DFT results

r²SCAN+U+rVV10 gives Mn1 O5 Rh1 Se1 (space group P2_1/c) a largest atomic magnetic moment of 3.35 Bohr magnetons, a magnetization of 0.00 T and an E(lowest non-FM order) − E(FM) of -26 meV per magnetic atom.

r2SCAN gives Al1 Nb1 Ti4 (space group P3m1) a largest atomic magnetic moment of 0.60 Bohr magnetons, a magnetization of 0.00 T, an abs((N_↑ − N_↓)/(N_↑ + N_↓)) at E_F of 9 % and an E(lowest non-FM order) − E(FM) of -6 meV per magnetic atom.

r²SCAN+U+rVV10 predicts that F7 Fe1 Ge1 (space group Pnna) has a largest atomic magnetic moment of 4.09 Bohr magnetons, a magnetization of 0.00 T and an E(lowest non-FM order) − E(FM) of -47 meV per magnetic atom.

r²SCAN+U gives Fe3 O6 V1 (space group Ibca) (remark: the magnetic order is undecided) a largest atomic magnetic moment of 3.95 Bohr magnetons and a magnetization of 0.34 T.

r2SCAN gives Ir2O3F (space group P321) (remark: the magnetic order is undecided) a largest atomic magnetic moment of 0.10 Bohr magnetons, a magnetization of 0.05 T, an abs((N_↑ − N_↓)/(N_↑ + N_↓)) at E_F of 50 % and an E(lowest non-FM order) − E(FM) of 2 meV per magnetic atom.

r²SCAN+rVV10 predicts that Al2 Mo1 Se4 (space group C2/m) (remark: the magnetic order is undecided) has a largest atomic magnetic moment of 0.43 Bohr magnetons, a magnetization of 0.01 T, an abs((N_↑ − N_↓)/(N_↑ + N_↓)) at E_F of 0.00 % and an E(lowest non-FM order) − E(FM) of 1 meV per magnetic atom.

r2SCAN gives B3 Fe6 Re1 (space group P6_3mc) a largest atomic magnetic moment of 2.48 Bohr magnetons, a magnetization of 1.66 T, an abs((N_↑ − N_↓)/(N_↑ + N_↓)) at E_F of 32 % and an E(lowest non-FM order) − E(FM) of 88.1 meV per magnetic atom.

r2SCAN gives Co1 Hf1 La1 Si1 (space group Pmm2) a largest atomic magnetic moment of 1.43 Bohr magnetons, a magnetization of 0.16 T and an abs((N_↑ − N_↓)/(N_↑ + N_↓)) at E_F of 17 %.

r²SCAN+rVV10 predicts that P2 Ru2 Se1 (space group P2_1) (remark: the magnetic order is undecided) has a largest atomic magnetic moment of 0.11 Bohr magnetons, an abs((N_↑ − N_↓)/(N_↑ + N_↓)) at E_F of 7 % and an E(lowest non-FM order) − E(FM) of 1 meV per magnetic atom.

r²SCAN+U gives Ir1 O3 V1 (space group Pm) (remark: the magnetic order is undecided) a largest atomic magnetic moment of 0.89 Bohr magnetons, a magnetization of 0.29 T, an abs((N_↑ − N_↓)/(N_↑ + N_↓)) at E_F of 17 % and an E(lowest non-FM order) − E(FM) of 0.0 meV per magnetic atom.

r2SCAN predicts that B4 Cr1 Ti1 (space group P6/mmm) has a largest atomic magnetic moment of 2.06 Bohr magnetons, a magnetization of 0.48 T, an abs((N_↑ − N_↓)/(N_↑ + N_↓)) at E_F of 61 % and an E(lowest non-FM order) − E(FM) of 24 meV per magnetic atom.

r2SCAN gives K3 Mn1 O3 (space group P2_1/c) a largest atomic magnetic moment of 2.97 Bohr magnetons, a magnetization of 0.00 T and an E(lowest non-FM order) − E(FM) of -43 meV per magnetic atom.

r²SCAN+rVV10 predicts that Cr1 Ir2 O6 (space group Pnnm) has a largest atomic magnetic moment of 2.11 Bohr magnetons, a magnetization of 0.00 T, an abs((N_↑ − N_↓)/(N_↑ + N_↓)) at E_F of 0.00 % and an E(lowest non-FM order) − E(FM) of -95.9 meV per magnetic atom.

r2SCAN gives Si3 Ti2 Y2 (space group R-3m) a largest atomic magnetic moment of 0.91 Bohr magnetons, a magnetization of 0.21 T, an abs((N_↑ − N_↓)/(N_↑ + N_↓)) at E_F of 3 % and an E(lowest non-FM order) − E(FM) of 12 meV per magnetic atom.

r²SCAN+rVV10 gives LaGeNbSe5 (space group P1) a largest atomic magnetic moment of 0.32 Bohr magnetons, a magnetization of 0.00 T, an abs((N_↑ − N_↓)/(N_↑ + N_↓)) at E_F of 0.00 % and an E(lowest non-FM order) − E(FM) of -11 meV per magnetic atom.

r²SCAN+rVV10 predicts that Mo2 O7 Zr1 (space group C2/c) (remark: the magnetic order is undecided) has a largest atomic magnetic moment of 0.27 Bohr magnetons, a magnetization of 0.00 T, an abs((N_↑ − N_↓)/(N_↑ + N_↓)) at E_F of 0.00 % and an E(lowest non-FM order) − E(FM) of -3 meV per magnetic atom.

r2SCAN predicts that O5 Ru1 Sr2 (space group P2_12_12_1) has a largest atomic magnetic moment of 0.90 Bohr magnetons, a magnetization of 0.00 T and an E(lowest non-FM order) − E(FM) of -7 meV per magnetic atom.

r2SCAN gives Au1 Mg2 Zr1 (space group R-3) a largest atomic magnetic moment of 0.57 Bohr magnetons, a magnetization of 0.13 T, an abs((N_↑ − N_↓)/(N_↑ + N_↓)) at E_F of 27 % and an E(lowest non-FM order) − E(FM) of 10 meV per magnetic atom.

r²SCAN+rVV10 gives Sc2 Sn1 Te5 (space group C2/m) (remark: the magnetic order is undecided) a largest atomic magnetic moment of 0.11 Bohr magnetons, a magnetization of 0.00 T and an abs((N_↑ − N_↓)/(N_↑ + N_↓)) at E_F of 18 %.

r²SCAN+rVV10 predicts that Al2 S4 Ti1 (space group P4_122) has a largest atomic magnetic moment of 1.27 Bohr magnetons, a magnetization of 0.00 T and an E(lowest non-FM order) − E(FM) of -25 meV per magnetic atom.

r²SCAN+rVV10 predicts that Ag1 O5 P1 Ru1 (space group C2/c) has a largest atomic magnetic moment of 0.69 Bohr magnetons, a magnetization of 0.00 T and an E(lowest non-FM order) − E(FM) of -98 meV per magnetic atom.

PBEsol gives L12 Ni3Pd (space group Pm-3m) a largest atomic magnetic moment of 0.71 Bohr magnetons, a magnetization of 0.59 T, an abs((N_↑ − N_↓)/(N_↑ + N_↓)) at E_F of 81 % and an E(lowest non-FM order) − E(FM) of 57 meV per magnetic atom. In experiments on Ni0.75Pd0.25 (alloy, Fm-3m), the saturation moment per atom is 0.59 μB.

r2SCAN gives SrCrCoPdP3 (space group Pbcm) (remark: the magnetic order is undecided) a largest atomic magnetic moment of 2.24 Bohr magnetons, a magnetization of 0.27 T, an abs((N_↑ − N_↓)/(N_↑ + N_↓)) at E_F of 16 % and an E(lowest non-FM order) − E(FM) of 1 meV per magnetic atom.

r²SCAN+U predicts that Co1 Cu1 O2 (space group C2/m) has a largest atomic magnetic moment of 2.55 Bohr magnetons and an E(lowest non-FM order) − E(FM) of -92.3 meV per magnetic atom.